First-principles data

crystal	symmetry	method	K0 [GPa]	lab value
Ca3Cu2Ga	P4/mmm	r2SCAN	42	-
Cu₂PtLiTi₈	C2/m	MACE-MPA-0 (machine-learned potential)	128	-
ordered Mg₀.₅Cd₀.₅In₂O₄	F-43m	PET-MAD-S 1.6 (machine-learned potential)	146	-
Ba3SrCa2F6	C2/m	PBEsol	40	-
AlGa₄TlP₆	P3m1	HISS	90	-
Au₈PtNi	P4/m	MACE-MPA-0 (machine-learned potential)	149	-
Ta5Nb3Pt4	I4mm	PBEsol	228	-
YTaAs	I4/mmm	PET-OMAD-S (machine-learned potential)	114	-
ordered IrBiSe₀.₇₅S₀.₂₅	R3	PBEsol	137	-
MgCa₂NSb	P4/mmm	optPBE-vdW	63	-
PbCl2-type strontium difluoride	-	r2SCAN	75	bulk modulus 74 GPa (powder, diamond-anvil X-ray diffraction)
Ga3Al2BP6	P3m1	PBEsol	92	-
Rh2AlSi2	P-3m1	HISS	206	-
Al₃P₂As	P3m1	GFN1-xTB (tight binding)	69	-
cobalt phosphosulphide	Pmn2₁	PBEsol	175	-
CdGa2PbAs4	I-42m	LDA	63	-